crystal, symmetry, case, functional, result, experimental value
Ta5Zr3C8, Cm, -, r²SCAN, unit cell dimension a 5.567 Å; unit-cell parameter b 3.214 Å; lattice constant c 21.13 Å, -
SnAgNb4C2, P-6m2, -, r²SCAN, unit cell dimension a 3.198 Å; lattice constant c 14.04 Å; ρ 8.310 g/cm^3; average nearest-neighbour interatomic distance 2.379 Å; minimum distance between any two atoms 2.166 Å, -
Pt5LaSb, P-1, -, r²SCAN, unit cell dimension a 5.405 Å; unit-cell parameter b 5.405 Å; lattice constant c 10.88 Å, -
InGa4As5, Cm, "Si substituting for As (site 4 of 5), 1 in 15", r²SCAN, unit cell dimension a 13.48 Å; unit-cell parameter b 4.050 Å; lattice constant c 9.964 Å; avg. dopant–NN distance (4 neighbors) 2.428 Å; relative change in mean atomic volume -0.278 %, -
SrPS3, P21/c, "Sn replacing P (Sn_P), with 12.5% tin", HSE06, unit cell dimension a 6.830 Å; unit-cell parameter b 7.716 Å; lattice constant c 11.50 Å; avg. dopant–NN distance (4 neighbors) 2.424 Å; relative change in mean atomic volume 2.240 %, -
Pt6CuSb, Fm-3m, "Bi substituting for Sb, 1 in 4", r²SCAN, unit cell dimension a 7.936 Å; avg. dopant–NN distance (12 neighbors) 2.843 Å; relative change in mean atomic volume 0.812 %, -
CdAuRbS2, Pcca, -, r²SCAN, unit cell dimension a 13.92 Å; unit-cell parameter b 5.667 Å; lattice constant c 7.029 Å; ρ 5.500 g/cm^3; average nearest-neighbour interatomic distance 2.591 Å; minimum distance between any two atoms 2.315 Å, "a = 13.93, b = 5.757, c = 6.742 Å (diffraction, on the paper's own axes)"
CsCl-type AgLa, Pm-3m, -, r²SCAN, unit cell dimension a 3.815 Å, a = 3.79 Å (CsCl type)
Sn2ScLa9, P4/mmm, -, r²SCAN, unit cell dimension a 5.067 Å; lattice constant c 15.35 Å, -
Ga6AlSb7, P1, "Cd substituting for Ga (site 5 of 6), 1 in 12", PBEsol, unit cell dimension a 4.339 Å; unit-cell parameter b 9.727 Å; lattice constant c 10.61 Å; avg. dopant–NN distance (4 neighbors) 2.740 Å; relative change in mean atomic volume 0.924 %, -
Zn3Cd5Se2Te6, R3m, -, r²SCAN, unit cell dimension a 4.432 Å; lattice constant c 87.84 Å, -
ZnCd3S2Te2, Pm, "P replacing S (P_S) (next to 4 Cd), 1 out of 8", r²SCAN, unit cell dimension a 6.138 Å; unit-cell parameter b 4.293 Å; lattice constant c 8.601 Å; avg. dopant–NN distance (4 neighbors) 2.494 Å; relative change in mean atomic volume -0.045 %, -
In2ZnS4, -, 2D sheet, r²SCAN, unit cell dimension a 3.885 Å; vertical distance between the top and bottom atoms 9.491 Å, -
Ba2NH, P-3m1, "As replacing N (As_N), 1 out of 9", r²SCAN, unit cell dimension a 3.984 Å; lattice constant c 7.006 Å; avg. dopant–NN distance (6 neighbors) 3.038 Å; relative change in mean atomic volume 4.707 %, -
CoFe2Sr3O9, P-3m1, -, r²SCAN, unit cell dimension a 5.385 Å; lattice constant c 6.604 Å, -
Hf3C2O, C2/m, -, r²SCAN, unit cell dimension a 10.85 Å; unit-cell parameter b 3.250 Å; lattice constant c 9.212 Å; ρ 13.04 g/cm^3; average nearest-neighbour interatomic distance 2.245 Å; angle between the a and c axes of the conventional cell 115.5 deg, -
Cu5Sc, P6/mmm, "Ag replacing Cu (Ag_Cu) (6-fold site), 1 out of 30", r²SCAN, unit cell dimension a 4.858 Å; lattice constant c 4.070 Å; avg. dopant–NN distance (6 neighbors) 2.547 Å; relative change in mean atomic volume 1.406 %, -
Ca5SrS6, C2/m, "Bi replacing S (Bi_S) (site 1 of 2), 1 out of 18", HSE06, unit cell dimension a 7.154 Å; unit-cell parameter b 12.35 Å; lattice constant c 7.076 Å; avg. dopant–NN distance (6 neighbors) 3.076 Å; relative change in mean atomic volume 2.787 %, -
NbTi, -, "slab cut parallel to the (110) plane, thickness ≈ 10 Å", PBEsol, unit cell dimension a 2.903 Å; unit-cell parameter b 4.828 Å; average nearest-neighbour interatomic distance 2.728 Å; vertical distance between the top and bottom atoms 7.178 Å, -
Au2CaO4, I41/a, -, HSE06, unit cell dimension a 6.028 Å; lattice constant c 10.04 Å, "a = 5.987, c = 10.043 Å (diffraction)"
Ca2TeCl2, P-3m1, -, r²SCAN, unit cell dimension a 4.488 Å; ρ 3.277 g/cm^3; average nearest-neighbour interatomic distance 2.889 Å; minimum distance between any two atoms 2.810 Å, -
Sr2PtZn3Ga4, P-4m2, -, r²SCAN, unit cell dimension a 4.342 Å; lattice constant c 10.63 Å, -
InRhZrMg, F-43m, -, r²SCAN, unit cell dimension a 6.599 Å; ρ 7.702 g/cm^3; average nearest-neighbour interatomic distance 2.858 Å; minimum distance between any two atoms 2.858 Å, -
Au3Cu12Zn11Ag, Fmm2, -, r²SCAN, unit cell dimension a 11.28 Å; unit-cell parameter b 11.30 Å; lattice constant c 11.24 Å, -
HgLiFrS2, I-4m2, "In replacing Hg (In_Hg), with 11.1% indium", r²SCAN, unit cell dimension a 4.323 Å; lattice constant c 14.49 Å; avg. dopant–NN distance (4 neighbors) 2.479 Å; relative change in mean atomic volume 1.249 %, -
Al4InP5, Cm, "Se replacing P (Se_P) (site 2 of 5), with 10% selenium", r²SCAN, unit cell dimension a 13.04 Å; unit-cell parameter b 3.952 Å; lattice constant c 9.662 Å; avg. dopant–NN distance (4 neighbors) 2.543 Å; relative change in mean atomic volume 0.763 %, -
HfGeO4, I41/amd, -, HSE06, unit cell dimension a 6.678 Å; lattice constant c 6.247 Å, -
Hf2MoGa5, I4/mmm, -, r²SCAN, unit cell dimension a 5.717 Å; lattice constant c 8.109 Å, -
Li2SiS3, Cmc21, -, PBEsol, unit cell dimension a 11.58 Å; unit-cell parameter b 6.745 Å; lattice constant c 5.910 Å; ρ 1.987 g/cm^3; average nearest-neighbour interatomic distance 2.205 Å; average distance between each S atom and its closest neighbour 2.115 Å, "a = 11.664, b = 6.735, c = 5.926 Å (300 K, powder X-ray diffraction, on the paper's own axes), density 1.97 g/cm³ (equilibrium orthorhombic, calculated from lattice parameters)"
NiRh4, I4/mmm, -, r²SCAN, unit cell dimension a 2.678 Å; lattice constant c 18.27 Å, -
MnRbFrF5, Pmmm, "Cl replacing F (Cl_F) (5-fold site), 1 out of 20", HSE06, unit cell dimension a 4.244 Å; unit-cell parameter b 6.157 Å; lattice constant c 6.758 Å; average distance from the impurity site to its closest neighbour 2.369 Å; relative change in mean atomic volume 2.367 %, -
In2GaP2Sb, Imm2, "Si substituting for Ga, 1 in 5", r²SCAN, unit cell dimension a 4.245 Å; unit-cell parameter b 12.54 Å; lattice constant c 6.019 Å; avg. dopant–NN distance (4 neighbors) 2.442 Å; relative change in mean atomic volume 0.462 %, -